Relaxed structures from a DFT study of Nb on Sr's site in SrTiO3 (Pm-3m)

They can include metastable forms and reference structures, such as a clean host or a free molecule. Learned potentials proposed many of the starting structures, and made any amorphous part.

A periodic cell (NbO36Sr11Ti12, charge +3), relaxed in r2SCAN with forces of up to 0.25 eV/Å left:
60
Lattice="3.9067 7.8133 3.9067 3.9067 3.9067 -7.8133 -3.9067 7.8133 -3.9067" pbc="T T T"
Ti 1.883 9.825 -9.804
Ti 1.885 13.63 -9.783
O 1.84 11.726 -9.709
Sr 3.859 7.786 -7.826
O 2.011 9.743 -7.797
Sr -0.025 11.702 -7.85
Sr 3.856 11.713 -7.835
O 1.957 13.707 -7.799
Sr 3.865 15.664 -7.827
O 2.464 3.909 -6.231
O 3.96 6.116 -5.853
O -1.608 7.819 -5.893
O 1.789 7.768 -5.886
Ti 5.756 9.634 -5.941
Ti 1.892 9.774 -5.916
O 0.005 9.933 -5.923
O 2.103 11.725 -5.88
O -0.002 13.513 -5.889
Ti 1.867 13.65 -5.903
Ti 5.747 13.804 -5.949
O 3.916 13.872 -5.851
O 1.783 15.682 -5.899
Ti 1.921 5.905 -5.838
O 3.925 9.56 -5.832
Ti -1.952 9.702 -5.774
O 3.954 17.354 -5.79
O 5.605 11.721 -5.623
Nb 6.942 11.722 -4.249
O 1.971 5.71 -3.956
Sr -0.008 11.683 -3.96
O -1.85 5.839 -3.877
Sr -0.02 7.822 -3.862
Sr 3.849 7.799 -3.892
O -1.8 9.784 -3.875
O 1.917 9.779 -3.915
O 5.99 9.909 -3.938
Sr 3.651 11.746 -3.88
O 5.948 13.526 -3.939
O 1.855 13.7 -3.872
Sr 3.878 15.632 -3.912
Ti 1.894 5.823 -1.967
O 2.127 7.807 -2.01
Ti 1.882 9.753 -1.995
O 3.956 10.022 -2.021
O 3.956 13.442 -1.992
O -1.71 3.869 -1.934
O 1.735 3.862 -1.879
O 0.048 6.017 -1.926
O 0.042 9.616 -1.857
Ti 5.807 9.732 -1.899
O -1.692 11.759 -1.947
O 1.735 11.773 -1.931
Ti 1.93 13.743 -1.915
O -0.004 14.227 -1.66
O 2.041 5.937 0.035
Sr 3.906 7.796 -0.032
O 2.09 9.691 0.042
O 5.766 9.854 0.002
Sr 3.852 11.757 -0.016
O 3.913 9.211 2.286

A periodic cell (NbO36Sr11Ti12, charge +1), relaxed in r2SCAN with forces of up to 0.28 eV/Å left:
60
Lattice="3.9067 7.8133 3.9067 3.9067 3.9067 -7.8133 -3.9067 7.8133 -3.9067" pbc="T T T"
Ti 1.909 9.822 -9.807
O 0.051 9.682 -9.505
O 1.681 13.629 -7.863
O 2.181 9.783 -7.802
Sr -0.003 11.69 -7.812
O 3.976 5.641 -6.325
O 3.91 13.732 -6.174
O 0.028 9.742 -6.052
O 1.946 15.653 -5.995
Ti 1.938 5.865 -5.876
O -1.837 7.785 -5.856
O 2.074 7.8 -5.927
Ti 1.966 9.751 -5.922
O 1.975 11.73 -5.861
Ti 1.896 13.683 -5.906
O 2.05 3.877 -5.795
Ti -1.929 9.719 -5.783
O 0.031 5.826 -5.707
O 5.81 7.835 -5.745
O -0.001 13.661 -5.703
O 3.952 9.814 -5.631
O 5.516 13.526 -3.962
O 2.126 13.724 -3.96
Sr -0.004 3.953 -3.945
O 2.17 5.87 -3.917
Sr 0.002 7.78 -3.923
Sr 3.864 7.827 -3.895
O 1.783 9.73 -3.902
O -1.584 9.829 -3.881
O 6.29 10.145 -3.888
Sr 0.04 11.746 -3.938
Sr 3.698 11.698 -3.927
Sr 3.886 15.613 -3.9
Nb 6.947 12.16 -3.846
O 3.965 9.798 -2.192
O 0.028 13.617 -2.167
O 0.043 5.856 -2.121
O 1.894 3.86 -1.956
Ti 1.926 5.847 -2.001
Ti -1.925 9.75 -1.975
Ti 1.928 9.766 -2.002
O 1.979 11.709 -1.975
O -1.815 3.853 -1.887
O -1.83 7.793 -1.936
O 1.98 7.814 -1.924
Ti 5.835 9.768 -1.898
Ti 1.915 13.704 -1.943
O 0.037 9.791 -1.699
O 0.018 1.649 -1.364
Sr 0.039 3.946 -0.024
O 1.808 5.866 0.033
Sr -0.012 7.791 -0.038
Sr 3.911 7.767 0.017
O 5.628 9.711 0.041
O 2.278 9.764 0.007
Sr -0.043 11.837 -0.05
O 1.83 13.612 0.012
Ti 1.853 9.832 1.807
Ti 1.953 5.883 1.923
O 1.993 7.847 1.986

A periodic cell (NbO36Sr11Ti12, charge +1, atomic moments summing to 1.7 μB), relaxed in r2SCAN with forces of up to 0.26 eV/Å left:
60
Lattice="3.9067 7.8133 3.9067 3.9067 3.9067 -7.8133 -3.9067 7.8133 -3.9067" pbc="T T T"
Ti 1.892 9.814 -9.793
Ti 1.897 13.638 -9.783
O 1.819 11.724 -9.725
Sr 3.866 7.792 -7.825
O 2.012 9.744 -7.811
Sr -0.015 11.707 -7.843
Sr 3.855 11.712 -7.833
O 1.95 13.702 -7.806
Sr 3.862 15.658 -7.831
O 2.426 3.906 -6.102
O 3.956 6.121 -5.868
O -1.635 7.813 -5.898
O 1.781 7.778 -5.879
Ti 5.784 9.673 -5.929
Ti 1.898 9.769 -5.903
O 0.003 9.943 -5.928
O 2.111 11.725 -5.882
O -0.007 13.495 -5.884
Ti 1.879 13.661 -5.884
O 3.917 13.863 -5.863
O 1.776 15.668 -5.894
Ti 1.922 5.887 -5.844
O 3.925 9.572 -5.836
Ti -1.978 9.715 -5.787
O 3.944 17.339 -5.798
O 5.667 11.723 -5.743
Nb 7 11.718 -4.168
Sr -0.008 11.688 -3.953
O 1.975 5.747 -3.944
O -1.848 5.823 -3.878
Sr -0.045 7.821 -3.864
Sr 3.86 7.8 -3.893
O -1.791 9.788 -3.874
O 1.914 9.774 -3.923
O 5.948 9.896 -3.918
Sr 3.731 11.745 -3.916
O 5.913 13.534 -3.924
O 1.87 13.696 -3.887
Sr 3.876 15.624 -3.905
Ti 1.903 5.837 -1.968
O 2.137 7.81 -2.001
Ti 1.899 9.769 -1.988
O 3.94 10.027 -2.019
O 3.951 13.436 -1.98
O -1.717 3.869 -1.934
O 1.727 3.869 -1.895
O 0.036 6.029 -1.926
O 0.039 9.602 -1.853
Ti 5.808 9.743 -1.908
O -1.698 11.762 -1.946
O 1.725 11.757 -1.946
Ti 1.914 13.735 -1.909
O -0.016 14.143 -1.697
O 2.032 5.905 0.026
Sr 3.894 7.803 -0.012
O 2.084 9.735 0.029
O 5.757 9.83 0.004
Sr 3.861 11.758 -0.007
Ti 1.876 9.856 1.876
O 3.89 9.303 2.242

A periodic cell (NbO36Sr11Ti12, charge +2, atomic moments summing to 0.8 μB), relaxed in r2SCAN with forces of up to 0.17 eV/Å left:
60
Lattice="3.9067 7.8133 3.9067 3.9067 3.9067 -7.8133 -3.9067 7.8133 -3.9067" pbc="T T T"
Ti 1.884 9.818 -9.804
Ti 1.891 13.642 -9.782
O 1.836 11.723 -9.711
Sr 3.869 7.794 -7.827
O 2.007 9.744 -7.802
Sr -0.026 11.702 -7.836
Sr 3.863 11.718 -7.833
O 1.958 13.705 -7.801
Sr 3.865 15.659 -7.829
O 2.413 3.907 -6.12
O 3.958 6.099 -5.864
O -1.639 7.819 -5.898
O 1.797 7.776 -5.883
Ti 5.781 9.67 -5.931
Ti 1.892 9.773 -5.912
O 0.008 9.93 -5.917
O 2.11 11.727 -5.875
O -0.002 13.509 -5.888
Ti 1.874 13.654 -5.894
O 1.782 15.673 -5.892
Ti 1.911 5.892 -5.837
O 3.926 9.584 -5.837
Ti -1.983 9.705 -5.775
O 3.917 13.853 -5.848
O 3.948 17.358 -5.801
O 5.684 11.719 -5.743
Nb 6.992 11.717 -4.179
Sr -0.012 11.69 -3.955
O 1.969 5.736 -3.942
O -1.855 5.83 -3.877
Sr -0.03 7.818 -3.877
Sr 3.859 7.803 -3.896
O -1.804 9.787 -3.875
O 1.924 9.778 -3.918
O 5.962 9.9 -3.919
Sr 3.743 11.741 -3.906
O 5.932 13.535 -3.921
O 1.868 13.697 -3.882
Sr 3.875 15.629 -3.907
Ti 1.897 5.828 -1.964
O 2.131 7.812 -1.998
Ti 1.891 9.763 -1.996
O 3.943 10.015 -2.012
O 3.949 13.451 -1.983
O -1.721 3.868 -1.925
O 1.74 3.869 -1.899
O 0.042 6.024 -1.93
O 0.04 9.61 -1.874
Ti 5.797 9.739 -1.898
O -1.709 11.757 -1.938
O 1.734 11.765 -1.944
Ti 1.904 13.73 -1.919
O -0.008 14.133 -1.705
O 2.027 5.903 0.02
Sr 3.881 7.8 -0.003
O 2.071 9.733 0.023
O 5.764 9.842 0.007
Sr 3.851 11.755 -0.013
Ti 1.871 9.86 1.872
O 3.903 9.304 2.239

A periodic cell (NbO36Sr11Ti12, charge +3), relaxed in r2SCAN with forces of up to 0.39 eV/Å left:
60
Lattice="3.9067 7.8133 3.9067 3.9067 3.9067 -7.8133 -3.9067 7.8133 -3.9067" pbc="T T T"
O 0.065 10.092 -9.659
O 1.756 13.52 -7.877
Sr 0.07 7.805 -7.827
O 2.117 9.864 -7.785
Sr 0.038 11.684 -7.722
O 3.884 5.223 -6.42
O 2.074 15.723 -6.118
O 3.87 13.621 -6.026
Ti 1.883 5.769 -5.902
O 2.189 7.768 -5.937
O -0.039 9.538 -5.926
Ti 2.013 13.657 -5.892
Ti 2.057 9.702 -5.791
Ti -1.934 9.826 -5.761
O 1.893 11.74 -5.76
O 5.738 15.652 -5.79
O -0.053 6.082 -5.719
O 5.7 7.799 -5.682
O 3.963 9.848 -5.622
O -2.514 7.814 -5.231
Sr 0.085 11.706 -3.959
Sr -0.02 3.889 -3.853
O 2.162 5.922 -3.944
Sr 0.09 7.823 -3.889
Sr 3.913 7.789 -3.872
O 1.846 9.7 -3.9
O -1.805 10.031 -3.901
O 6.543 10.363 -3.884
Sr 3.938 11.718 -3.924
O 5.625 13.621 -3.941
O 2.063 13.933 -3.877
O 1.906 17.369 -3.915
Nb -3.536 7.468 -3.553
O -1.879 7.772 -2.272
O -0.013 13.474 -2.2
O 2.065 3.878 -2.08
O 0.028 5.77 -2.106
O 3.949 9.683 -2.149
Ti 2.033 5.87 -2.01
Ti -1.847 9.802 -1.954
O 2.076 11.767 -2.033
Ti 1.933 13.62 -1.983
O -0.036 2.14 -1.92
O 1.907 7.806 -1.877
Ti 2.035 9.739 -1.933
O -0.016 9.809 -1.857
Ti 5.883 9.772 -1.862
Ti -1.821 5.762 -1.841
O 3.914 5.951 -1.825
O 5.567 11.738 -1.77
O 2.064 9.873 -0.059
Sr 0.04 3.851 0.016
O 1.81 5.737 0.002
Sr 0.047 7.821 0.007
Sr 3.926 7.808 0.027
Sr 0.046 11.662 -0.014
O 1.65 13.611 0.051
O 1.986 7.828 1.727
Ti 2.033 5.879 1.843
Ti 2.016 9.705 1.981

A periodic cell (NbO36Sr11Ti12, charge +3), relaxed in r2SCAN with forces of up to 0.60 eV/Å left:
60
Lattice="3.9067 7.8133 3.9067 3.9067 3.9067 -7.8133 -3.9067 7.8133 -3.9067" pbc="T T T"
Ti 1.887 9.899 -9.618
O -0.006 9.627 -9.543
O 1.995 11.744 -9.457
Nb 3.808 4.422 -7.836
O 1.871 6.075 -7.841
Sr 0.009 7.83 -7.806
Sr 3.909 7.903 -7.805
O 2.047 9.615 -7.817
Sr -0.021 11.756 -7.809
O 1.827 13.883 -7.839
Sr 3.898 15.656 -7.82
O 3.906 5.714 -6.211
O 1.908 11.738 -6.057
O 3.933 13.619 -5.951
Ti -1.897 9.773 -5.931
O -0.009 9.782 -5.873
Ti 1.886 13.719 -5.916
Ti 5.804 13.812 -5.885
Ti 1.889 5.968 -5.833
Ti 5.904 9.766 -5.807
Ti 2.012 9.87 -5.797
O 3.944 9.924 -5.806
O -0.005 5.847 -5.706
O 2.03 7.83 -5.705
O 1.936 15.611 -5.671
O 6.214 11.683 -5.338
O 2.1 5.692 -3.983
Sr -0.021 11.724 -3.971
O 1.844 2.196 -3.916
Sr 0.022 3.948 -3.898
Sr -0.004 7.896 -3.903
Sr 3.876 7.867 -3.866
O -2.054 9.419 -3.917
O 5.886 9.425 -3.923
O 1.936 9.998 -3.899
Sr 3.987 11.758 -3.906
O 2.065 13.461 -3.917
O 6.191 11.694 -2.482
O 2.009 15.627 -2.276
O -0.07 5.923 -2.215
O -0.021 13.537 -2.238
O 1.961 7.871 -2.129
Ti 1.858 13.72 -2.123
Ti -1.903 9.814 -1.958
O -0.015 9.832 -1.953
Ti 5.923 9.763 -2.016
O 3.937 9.889 -2.018
Ti 1.89 5.906 -1.933
O 3.888 5.874 -1.872
Ti 2.013 9.839 -1.93
O 1.891 3.921 -1.787
O 0.009 1.824 -1.65
O 1.95 11.801 -1.627
O 1.802 6.089 -0.038
Sr 3.887 7.83 -0.027
Sr -0.002 7.883 -0.011
O 2.056 9.563 0.031
O 0.953 14.638 -0.009
O 1.876 3.893 1.73
O 1.996 11.754 1.695

A periodic cell (NbO36Sr11Ti12, charge +1), relaxed in r2SCAN with forces of up to 0.22 eV/Å left:
60
Lattice="3.9067 7.8133 3.9067 3.9067 3.9067 -7.8133 -3.9067 7.8133 -3.9067" pbc="T T T"
O 1.837 11.746 -9.871
Ti 1.976 9.734 -9.73
Ti 2.025 13.756 -9.66
O -0.056 9.696 -9.528
O 2.108 9.805 -7.858
Sr 0.013 11.727 -7.857
Sr 3.885 7.829 -7.787
Sr 3.933 11.721 -7.785
O 1.684 13.682 -7.829
Sr 3.913 15.691 -7.757
O 3.9 5.606 -6.354
O 3.867 13.73 -6.063
Ti -1.925 9.836 -5.955
O -0.046 9.77 -6.044
Ti 1.983 5.804 -5.92
O 1.988 7.789 -5.877
O 5.744 7.792 -5.921
O 1.934 11.729 -5.869
O 5.713 11.714 -5.876
Ti 1.996 9.793 -5.827
Ti 5.846 13.62 -5.798
Ti 1.95 13.692 -5.849
O 1.85 15.618 -5.845
O -2.07 7.831 -5.742
O 3.856 9.763 -5.711
O -0.052 13.623 -5.678
O -0.074 5.884 -5.621
O 2.174 5.844 -3.952
Sr 0.028 3.914 -3.943
Sr 0.176 7.814 -3.938
Sr 3.894 7.867 -3.87
Nb -3.065 8.119 -3.899
O -1.728 9.606 -3.893
O 5.959 9.716 -3.922
O 1.767 9.825 -3.88
Sr -0.004 11.725 -3.92
Sr 3.929 11.7 -3.909
O 2.09 13.681 -3.865
O 5.497 13.726 -3.917
Sr 3.892 15.627 -3.894
O -0.068 5.925 -2.24
O -0.08 13.631 -2.206
O 3.86 9.793 -2.11
O -1.887 3.914 -2.027
O 1.93 7.828 -1.975
Ti 5.898 9.78 -1.996
Ti 1.958 13.643 -1.971
O 1.809 3.895 -1.927
Ti 1.963 5.882 -1.949
Ti 2.007 9.772 -1.897
O 5.745 11.699 -1.932
O 1.893 11.756 -1.812
O -0.032 9.792 -1.703
O -0.006 1.7 -1.457
O 1.703 5.88 -0.039
Sr 3.89 7.795 0.006
O 5.606 9.755 0.029
O 1.42 13.958 0.004
O 2.183 9.73 0.054
Ti 1.988 5.908 1.968

A periodic cell (NbO78Sr25Ti26, charge +3), relaxed in r2SCAN:
130
Lattice="11.72 3.9067 0 0 11.72 -3.9067 3.9067 0 11.72" pbc="T T T"
O 7.851 9.577 -1.983
Ti 1.909 9.774 -1.996
Ti 9.747 9.797 -1.962
O 6.067 11.72 -1.961
O 9.602 11.758 -1.974
O 7.889 13.906 -1.988
O 2.157 7.784 -1.935
O 5.712 7.801 -1.928
Ti 5.826 9.758 -1.93
O 3.952 9.917 -1.894
O 11.726 9.958 -1.933
O 1.863 11.712 -1.904
O 11.771 13.428 -1.921
Ti 9.754 13.645 -1.909
O 2.107 1.996 0.032
Sr 3.879 3.906 0.037
Sr 7.59 3.901 0.046
O 9.846 5.715 -0.035
O 1.963 5.85 0.016
O 5.894 5.851 -0.007
Sr 3.894 7.816 -0.002
Sr 11.741 7.821 0.03
Sr 7.759 7.853 0.018
O 1.961 9.742 0.022
O 5.927 9.77 0.016
O 9.744 9.752 -0.011
Sr 3.909 11.706 0.011
Sr 7.785 11.72 0.047
Sr 11.756 11.707 0.024
O 9.786 13.833 -0.039
O 10.285 3.901 1.564
Ti 1.902 1.909 1.911
O 7.879 5.642 1.941
O 9.642 7.768 1.918
O 3.925 9.641 1.923
O 11.721 9.638 1.946
Ti 1.965 9.741 1.896
Ti 9.761 9.806 1.941
O 2.079 11.716 1.943
O 9.878 11.728 1.867
O 3.955 1.805 2.029
Ti 5.824 1.939 1.996
O 2.123 3.918 1.984
O 5.738 3.905 1.964
Ti 1.956 5.818 1.962
Ti 5.848 5.857 1.971
Ti 9.767 5.906 1.994
O 3.931 5.996 1.952
O 11.772 6.075 1.958
O 1.844 7.819 2.015
O 6.025 7.8 1.968
Ti 5.853 9.77 1.974
O 7.819 9.864 2.02
O 5.771 11.716 1.97
O 7.823 13.568 2.005
Ti 9.769 13.71 1.996
O 11.732 13.787 1.987
O 5.939 1.941 3.919
O 1.938 1.969 3.93
Sr 3.913 3.885 3.898
Sr 11.755 3.896 3.888
O 9.819 5.699 3.862
O 5.885 5.867 3.905
Sr 3.926 7.766 3.851
Sr 7.802 7.835 3.916
Sr 11.747 7.821 3.902
O 9.802 9.793 3.887
O 13.671 9.76 3.929
Sr 3.943 11.713 3.87
Sr 7.827 11.723 3.89
Sr 11.683 11.668 3.857
O 9.805 13.62 3.906
Sr 7.761 3.915 3.974
O 5.744 9.767 3.96
O 13.793 13.756 3.963
O 3.92 2.069 5.81
O 3.917 5.705 5.843
Ti 13.679 5.82 5.801
O 7.818 6.019 5.832
O 9.924 7.801 5.77
O 7.816 9.571 5.82
Ti 13.589 13.528 5.781
Ti 5.85 1.969 5.886
O 5.987 3.907 5.882
O 9.65 3.911 5.932
O 11.736 5.736 5.923
Ti 5.844 5.908 5.866
Ti 9.765 5.869 5.892
O 5.63 7.85 5.872
O 13.547 7.809 5.924
Ti 13.681 9.706 5.861
Ti 5.906 9.841 5.902
Ti 9.758 9.775 5.853
O 11.738 9.935 5.877
O 6.221 11.724 5.85
O 9.595 11.713 5.876
O 13.938 11.741 5.882
O 11.751 13.45 5.859
Ti 9.708 13.672 5.871
O 3.905 10.341 6.188
Sr 3.944 3.946 7.748
Sr 7.778 3.922 7.81
Sr 11.701 3.903 7.783
O 5.872 5.858 7.819
O 9.75 5.905 7.809
Sr 3.935 7.823 7.835
Sr 7.804 7.818 7.824
Sr 11.654 7.857 7.763
O 5.993 9.714 7.844
O 9.762 9.731 7.801
O 13.705 9.787 7.825
Sr 11.659 11.68 7.827
O 13.772 13.81 7.783
O 5.741 1.938 7.863
O 13.822 5.778 7.868
Sr 7.815 11.712 7.873
O 7.82 2.161 9.72
O 9.973 3.902 9.721
Ti 13.59 6.005 9.68
O 11.759 6.077 9.727
Ti 5.873 1.911 9.813
O 5.607 3.855 9.78
O 7.821 5.645 9.783
Ti 5.818 5.871 9.78
Ti 9.696 5.859 9.775
O 13.954 7.799 9.778
O 13.4 3.906 9.997
O 3.913 1.387 10.107
Nb 14.754 3.906 11.356
O 9.761 1.959 11.709

A periodic cell (NbO78Sr25Ti26, charge +2, atomic moments summing to 0.8 μB), relaxed in r2SCAN:
130
Lattice="11.72 3.9067 0 0 11.72 -3.9067 3.9067 0 11.72" pbc="T T T"
O 7.865 9.581 -1.984
Ti 1.919 9.776 -1.999
Ti 9.761 9.785 -1.963
O 6.086 11.724 -1.963
O 9.624 11.753 -1.991
O 7.893 13.899 -1.976
O 2.167 7.786 -1.924
O 5.733 7.802 -1.937
Ti 5.846 9.767 -1.937
O 3.967 9.917 -1.894
O 11.744 9.952 -1.938
O 1.867 11.716 -1.926
O 11.781 13.442 -1.945
Ti 9.759 13.65 -1.912
O 2.126 2.014 0.025
Sr 3.901 3.907 0.022
Sr 7.693 3.901 0.007
O 9.836 5.7 -0.023
O 1.98 5.839 0.009
O 5.918 5.851 -0.008
Sr 3.913 7.816 -0.007
Sr 7.784 7.843 0.003
Sr 11.746 7.82 0.018
O 1.966 9.764 0.013
O 5.948 9.77 0.013
O 9.758 9.769 -0.01
Sr 3.918 11.713 0.011
Sr 7.806 11.721 0.043
Sr 11.761 11.711 0.014
O 9.8 13.793 -0.03
O 10.251 3.901 1.684
Ti 1.918 1.914 1.907
O 3.949 6.002 1.943
O 11.782 6.072 1.93
O 9.649 7.774 1.907
O 3.939 9.628 1.912
O 11.742 9.636 1.94
Ti 1.974 9.745 1.898
Ti 9.78 9.803 1.944
O 9.909 11.728 1.887
O 3.969 1.81 2.021
Ti 5.846 1.95 1.984
O 2.144 3.924 1.995
O 5.749 3.911 1.952
O 7.883 5.65 1.953
Ti 1.973 5.825 1.953
Ti 5.87 5.859 1.963
Ti 9.772 5.898 1.992
O 1.851 7.82 1.973
O 6.043 7.805 1.965
Ti 5.866 9.772 1.974
O 7.837 9.88 2.018
O 2.104 11.722 1.972
O 5.767 11.717 1.967
O 7.836 13.557 2.005
Ti 9.78 13.707 1.997
O 11.747 13.804 1.98
O 5.951 1.949 3.916
O 1.942 1.954 3.922
Sr 3.924 3.891 3.895
Sr 11.756 3.901 3.889
O 9.837 5.738 3.869
O 1.972 5.883 3.922
O 5.891 5.862 3.902
Sr 3.931 7.771 3.856
Sr 7.809 7.842 3.917
Sr 11.754 7.826 3.898
O 5.762 9.773 3.95
O 9.823 9.787 3.885
Sr 3.921 11.716 3.904
Sr 7.83 11.728 3.903
Sr 11.708 11.685 3.869
O 9.819 13.635 3.904
O 13.795 13.697 3.939
Sr 7.778 3.917 3.969
O 3.931 2.085 5.803
O 3.932 5.708 5.843
Ti 13.688 5.833 5.805
O 7.834 6.023 5.829
O 9.944 7.803 5.789
O 7.836 9.587 5.814
O 6.203 11.723 5.844
Ti 13.621 13.569 5.783
Ti 5.86 1.966 5.885
O 6.006 3.909 5.883
O 9.651 3.912 5.916
O 11.75 5.725 5.921
Ti 5.854 5.907 5.862
Ti 9.778 5.872 5.889
O 5.656 7.847 5.861
O 13.559 7.817 5.88
Ti 13.683 9.725 5.858
Ti 5.862 9.847 5.905
Ti 9.751 9.775 5.852
O 11.757 9.934 5.875
O 9.625 11.717 5.868
O 13.929 11.745 5.902
O 11.766 13.486 5.856
Ti 9.718 13.678 5.872
O 3.919 10.241 6.152
Sr 3.943 3.949 7.754
Sr 7.788 3.918 7.822
Sr 11.719 3.904 7.796
O 13.822 5.843 7.846
O 5.891 5.867 7.817
O 9.763 5.896 7.807
Sr 3.933 7.826 7.826
Sr 7.815 7.821 7.818
Sr 11.688 7.845 7.765
O 6.015 9.705 7.837
O 9.776 9.736 7.802
O 13.721 9.762 7.824
Sr 11.683 11.691 7.809
O 13.764 13.828 7.794
O 5.76 1.936 7.854
Sr 7.814 11.717 7.856
O 7.838 2.147 9.717
O 9.977 3.905 9.729
O 11.771 6.045 9.726
Ti 13.624 5.963 9.684
Ti 5.843 1.911 9.815
O 5.639 3.863 9.764
O 7.84 5.659 9.782
Ti 5.839 5.87 9.776
Ti 9.727 5.86 9.774
O 13.942 7.796 9.8
O 13.521 3.91 9.875
O 3.92 1.484 10.07
Nb 14.816 3.907 11.45
O 9.781 1.962 11.71

A periodic cell (NbO78Sr25Ti26, charge +3), relaxed in r2SCAN:
130
Lattice="11.72 3.9067 0 0 11.72 -3.9067 3.9067 0 11.72" pbc="T T T"
Nb 0.34 11.371 -3.55
O 2.016 11.676 -2.308
O 9.9 11.82 -2.161
O 7.827 13.565 -2.201
O 3.869 9.66 -2.076
Ti 9.764 9.73 -1.972
Ti 5.884 9.769 -1.961
Ti 2.034 9.675 -1.86
O 7.783 9.923 -1.891
O 5.73 11.733 -1.897
Ti 9.739 13.697 -1.898
O 11.743 14.035 -1.862
O 1.791 7.825 -1.826
O 9.525 5.841 -0.055
O 9.675 13.586 -0.05
O 5.687 1.925 0.003
O 2.093 2.243 -0.019
Sr 7.784 3.94 -0.017
Sr 3.941 3.959 -0.011
O 1.86 5.731 -0.006
O 5.899 5.931 0.008
Sr 3.931 7.778 0.022
Sr 7.784 7.811 -0.02
Sr 11.686 7.808 -0.018
O 5.731 9.699 0.005
O 2.055 9.915 -0.007
O 9.798 9.882 -0.022
Sr 3.927 11.745 0.024
Sr 7.802 11.705 0.02
Sr 11.671 11.684 0.033
O 11.688 5.214 1.368
O 2.016 7.815 1.815
O 5.913 11.714 1.825
O 11.7 13.605 1.826
Ti 2.004 1.99 1.941
O 5.945 3.91 1.895
O 3.865 5.733 1.905
Ti 9.66 5.79 1.91
Ti 1.9 5.871 1.946
O 9.953 7.781 1.863
O 7.791 9.641 1.874
Ti 9.748 9.727 1.939
Ti 5.833 9.764 1.947
Ti 5.899 1.949 1.962
Ti 5.821 5.849 1.962
O 7.79 6.019 2.036
Ti 1.935 9.78 1.963
O 11.687 9.892 2.01
O 9.663 11.724 2.004
Ti 9.76 13.659 2.001
O 3.855 2.032 2.074
O 1.7 3.866 2.074
O 9.447 3.924 2.088
O 5.721 7.824 2.068
O 3.876 9.845 2.081
O 1.733 1.791 3.813
O 9.932 5.933 3.839
O 5.978 2.024 3.884
Sr 3.897 3.92 3.926
O 5.763 5.789 3.918
Sr 3.864 7.767 3.867
Sr 7.794 7.81 3.894
O 9.639 9.715 3.904
O 13.687 9.915 3.902
Sr 3.861 11.738 3.898
Sr 7.852 11.727 3.871
Sr 11.675 11.705 3.911
O 13.479 13.561 3.907
O 9.873 13.736 3.913
Sr 7.759 3.907 3.961
Sr 11.672 3.919 3.985
Sr 11.675 7.86 3.958
O 5.948 10.001 3.952
O 3.862 9.625 5.569
O 3.885 1.902 5.71
O 7.792 5.808 5.733
O 13.709 7.829 5.697
O 9.793 3.91 5.779
Ti 9.748 5.864 5.831
O 5.931 7.862 5.798
Ti 5.803 9.707 5.824
O 11.678 9.715 5.792
O 9.839 11.733 5.803
Ti 13.709 13.715 5.783
Ti 5.846 1.913 5.904
Ti 5.842 5.816 5.868
O 3.884 5.941 5.901
O 11.683 5.95 5.935
Ti 13.643 5.884 5.874
O 9.618 7.839 5.885
Ti 9.73 9.778 5.859
Ti 13.644 9.788 5.855
Ti 9.774 13.675 5.903
O 7.801 2.023 5.95
O 5.778 3.901 5.981
O 13.58 3.909 5.958
O 7.708 9.969 6.004
O 13.582 11.78 6.056
O 11.728 13.763 6.091
O 5.265 11.736 6.508
O 5.737 1.737 7.836
Sr 3.87 3.906 7.8
Sr 7.822 3.9 7.81
Sr 11.689 3.938 7.807
O 9.63 5.822 7.783
O 5.911 5.987 7.805
O 13.716 6.01 7.754
Sr 3.886 7.735 7.784
Sr 7.833 7.784 7.787
Sr 11.703 7.804 7.808
O 13.579 9.669 7.793
O 9.802 9.822 7.811
Sr 7.863 11.748 7.809
Sr 11.678 11.657 7.789
O 14.309 14.258 7.798
O 5.489 9.685 7.865
O 13.673 3.951 9.529
O 5.938 3.905 9.595
O 11.656 5.793 9.631
O 7.734 1.757 9.666
O 3.881 5.767 9.693
Ti 9.776 5.873 9.737
O 9.83 7.831 9.705
Ti 5.828 2.027 9.836
O 3.842 2.18 9.785
O 9.62 3.902 9.798
Ti 5.859 5.845 9.767
Ti 13.689 5.838 9.786
O 7.768 5.979 9.832
O 13.5 7.86 9.817

A periodic cell (NbO36Sr11Ti12, charge +3), relaxed in r2SCAN with forces of up to 0.14 eV/Å left:
60
Lattice="3.9067 7.8133 3.9067 3.9067 3.9067 -7.8133 -3.9067 7.8133 -3.9067" pbc="T T T"
Ti 1.88 9.779 -9.689
O 1.913 11.737 -9.556
O 0.015 9.59 -9.505
O 1.802 6.127 -7.8
O 2.097 9.64 -7.8
Sr -0.004 11.691 -7.844
O 1.886 13.775 -7.786
Sr 3.88 15.555 -7.812
O -1.69 7.817 -6.005
O 0.001 9.896 -5.963
Ti 2.004 5.916 -5.941
O 3.944 6.084 -5.904
O 2.05 11.707 -5.949
Ti 1.871 13.605 -5.933
O 3.931 13.699 -5.928
Ti 5.779 13.671 -5.85
Ti -1.887 9.685 -5.812
Ti 1.948 9.751 -5.835
O -0.033 13.531 -5.804
O 1.855 15.64 -5.815
O 1.839 7.81 -5.702
O 3.906 9.642 -5.719
O 5.783 11.666 -5.527
O 2.047 5.625 -3.972
O 6.185 9.696 -3.953
Sr -0.011 7.818 -3.908
Sr 3.886 7.775 -3.9
O -1.717 9.711 -3.87
O 1.858 9.898 -3.873
Sr -0.01 11.695 -3.924
Sr 3.847 11.721 -3.914
O 1.969 13.577 -3.879
Sr 3.888 15.605 -3.907
O 6.426 11.724 -2.583
O -0.054 5.957 -2.196
Ti 1.87 5.782 -2.053
O 2.06 7.796 -2.079
O 3.984 9.953 -2.099
Ti -1.987 9.702 -1.993
O -1.783 11.733 -2.029
Ti 1.985 13.674 -2.023
O -0.057 14.005 -2.039
O 1.722 3.843 -1.856
Ti 1.922 9.732 -1.949
Ti 5.865 9.688 -1.93
O 0.056 9.68 -1.786
O 3.909 13.49 -1.823
O 1.821 11.786 -1.737
Sr 3.894 7.763 -0.088
Sr -0.026 3.848 -0.031
O 1.8 5.939 -0.031
Sr -0.025 7.796 -0.035
O 5.697 9.901 -0.003
Sr 3.888 11.685 -0.025
O 1.307 14.212 0.001
O 2.17 9.593 0.082
Ti 1.864 5.738 1.833
O 2.11 11.706 1.783
O 3.916 9.118 2.527
Nb 3.546 7.438 3.545
